Computed values

## cubic diamond (carbon), (110) slab, 3.8 Å slab, dangling bonds saturated with H
vdW-DF-cx results
ionization potential (IP): 3.98 eV

## tetragonal barium peroxide (001) surface, 6.9 Å slab
PBE results
ionization potential (IP): 4.37 eV

## wurtzite InP (space group P63mc), (10-10) surface, 3.6 Å film
PBE results
ionization potential (IP): 5.30 eV
observed: InP (F-43m): ionisation energy 5.85 eV

## Hf4Se5S3, two-dimensional structure
PBE results
ionization potential (IP): 5.76 eV

## 3R-MoS2 (space group R3m), sheet, 3 layers
PBE+D3(BJ) results
remark: doubtful
ionization potential (IP): 5.16 eV
observed: MoS2 (2H monolayer, P63/mmc): ionisation energy 6.02 eV (monolayer, UPS)

## BiSb3Te6 (space group Pm), sheet, 2 layers
r2SCAN+rVV10 results
ionization potential (IP): 4.82 eV

## Sn2S3Se (space group Cm), sheet, 2 layers
PBE+D3(BJ) results
remark: doubtful
ionization potential (IP): 6.12 eV

## zinc silicon nitride (11-20) surface (space group R-3m), 7.1 Å slab
PBE results
remark: doubtful: the cell's symmetry or starting geometry may have kept it from a lower structure
ionization potential (IP): 4.56 eV

## TiO2 (space group P6222), (11-20) surface, 9.5 Å film
PBEsol results
ionization potential (IP): 7.26 eV
observed: TiO2 (anatase, I41/amd): ionisation energy 7.3 eV (valence band maximum relative to vacuum)

## sodium hydrogen sulfide (110) surface (space group P21/m), 8.7 Å slab
HSE06 results
ionization potential (IP): 5.73 eV

## GaAlSb2 (space group R3m), (11-20) surface, 4.3 Å film
PBE results
ionization potential (IP): 4.91 eV

## Ag2GeS3 (010) surface (space group Cmc21), 3.5 Å slab
PBE results
ionization potential (IP): 5.42 eV